Q: What does DFT (r2SCAN) give for rhombohedral ZrNbN₂ (R-3m)?
A: The E_f is -1.5 eV atom⁻¹.

Task: estimate the HSE06 with charged-cell correction result for 4H-SiC:Al ([Al] = 10^20 cm⁻³, growth temperature 2000 °C, anion share 1).
Answer: acceptor level above the valence band maximum 0.213 eV

Q: What does PBE-D3 give for SiH₂(N₁CCCC₁)₂ at 100 °C?
A: The energy change for the reaction on oxide is -0.58 eV, the base-10 logarithm of the selectivity for oxide is 6.69, the common logarithm of the pressure–time product needed to coat the hole, in Pa·s is 3.47 and the log10 fractional coverage, slower-reacting surface is -6.21.

Task: estimate the DFT (PBE) result for the (110) surface of CaAuBi (F-43m).
Answer: surface energy per unit area 0.6 J m-2

Q: What does DFT (r2SCAN) give for Ba2CaPd2 (R-3)?
A: The density is 5.42 g/cm³ and the E_coh is 3.41 eV atom⁻¹.

Task: estimate the DFT (r2SCAN) result for cubic Pd₃Tl (Fm-3m).
Answer: density 13.11 g/cm³, E_coh 3.81 eV atom⁻¹ and electronic density of states at the Fermi level N(EF) 0.406 per eV per atom

Task: estimate the r2SCAN+rVV10 result for CsCu3S2 (P-3m1).
Answer: magnetic moment per atom 0.0 Bohr magnetons per atom

Task: estimate the B3LYP-D3(BJ) result for HF with added CF₃CO₂H (1500 Pa, 240 °C) (remark: the pressure is the additive's, beside 1,000 Pa of HF).
Answer: helper TS energy on nitride -0.45 eV and energy of the helper-assisted saddle point on oxide 0.26 eV

Q: What does LDA give for the +3% strained C-terminated 3C-SiC(111) surface functionalized with ⅔ NC and ⅓ P?
A: The E_graft is 0.392 eV per site, the IP is 9.98 eV and the EA is 8.85 eV.

Task: estimate the DFT (PBE) result for trigonal NiCuSb₂ (P-3m1).
Answer: E_f -0.1 eV atom⁻¹

Task: estimate the r2SCAN+rVV10 result for CaMnCuP2 (P3m1).
Answer: magnetic moment per atom 0.0 Bohr magnetons per atom

Task: estimate the a fit to the RPA's screening (on r2SCAN's bands) result for cubic ordered Cs₀.₇₅Rb₀.₂₅H (Im-3m).
Answer: screening parameter μ 1.16 Å⁻¹

Task: estimate the DFT (r2SCAN) result for a tetragonal SrNi₂As₂(101) slab (I4/mmm) (without spin polarization).
Answer: work function Φ 4.4 eV

Task: estimate the DFT (PBE) result for V5Pt (P-3m1).
Answer: calculated electronic band gap 0.0 eV

Q: What does DFT (r2SCAN) give for Sn(TeO3)2 (P-3)?
A: The mean atomic volume is 18 Å3/atom.

Task: estimate the DFT (r2SCAN) result for a tetragonal SrSm₂S₂F₄(001) slab (P-4m2) (another termination).
Answer: surface energy per unit area 1.0 J m-2

Q: What does DFT (r2SCAN) give for Nd2Rh3CuGe4 (C222) (remark: 4f moments left out)?
A: The magnetic moment per atom is 0.0 Bohr magnetons per atom.

Task: estimate the DD-RSH-CAM result for CdI2-type MgI₂ (P-3m1).
Answer: bandgap calculated with the DD-RSH-CAM functional 5.30 eV

Q: What does DFT (PBE) give for tetragonal V₉Pt (P4/m)?
A: The magnetic moment per atom is 0.0 Bohr magnetons per atom.

Q: What does r2SCAN+rVV10 give for orthorhombic TlCdBr₃ (Pnma)?
A: The density is 6.28 g/cm³, the E_compound − E_competing phases is -16 meV per atom and the E_coh is 2.66 eV atom⁻¹.

Q: What does r2SCAN+rVV10 give for orthorhombic Cs₂Ru₃Rh₃P₅ (Imm2)?
A: The E_f is -0.8 eV atom⁻¹.

Q: What does DFT (r2SCAN) give for cubic Ba₂HfSiO₆ (Fm-3m)?
A: The E_f is -3.3 eV atom⁻¹.

Q: What does learned potential, on a structure that it relaxed and DFT didn't give for a hexagonal MoNiP(11-21) slab (P-62m)?
A: The E_ads(C) (MLIP relaxation and energy) is 1.62 eV, the E_ads(O) (MLIP relaxation and energy) is -1.10 eV and the E_ads(C) − E_ads(O) (MLIP relaxation and energies) is 2.72 eV.

Task: estimate the r2SCAN+rVV10 result for a defect chalcopyrite ZnAl₂Te₄(100) slab (atoms: as cut).
Answer: ionisation potential from a semi-local functional 6.13 eV and semi-local DFT electron affinity (EA) 4.23 eV

Experiment gives NbSe2Br2 (P-1) a volume of 26.08 Å³/atom (293 K, diffraction).
Q: What does r2SCAN+rVV10 give for NbSe2Br2 (P-1)?
A: The mean atomic volume is 26 Å3/atom.

Q: What does r2SCAN+D4 give for a 2H-CdI₂(01-13) slab?
A: The surface energy per unit area is 0.1 J m-2.

Q: What does DFT (r2SCAN) give for Na2ScO2F (P-3m1)?
A: The self-trapping energy for holes is 0.49 eV and the hole polaron level depth (ε_pol − E_VBM) is 1.53 eV.

Q: What does DFT (PBE) give for tetragonal CsThOs₄P₄ (P4/mmm)?
A: The mean atomic volume is 20 Å3/atom.

Task: estimate the DFT (PBEsol) result for Os/Co2/Re1/Ag2 at −0.8% strain.
Answer: strain energy E_strain of the magnet/cap stack 1.69 J m-2

Task: estimate the DFT (r2SCAN) result for tetragonal HfCu₂Si₂ (P4/nmm).
Answer: magnetic moment per atom 0.0 Bohr magnetons per atom

Task: estimate the r2SCAN, with faces that a learned potential relaxed and DFT didn't result for LiCuO2 (C2/m).
Answer: E_form of a 5 nm particle from MLFF-relaxed slabs not re-relaxed in DFT -1.185 eV atom⁻¹

Task: estimate the DFT (PBE) result for tetragonal Rb₄LiSiO₄ (I-4).
Answer: calculated electronic band gap 0.0 eV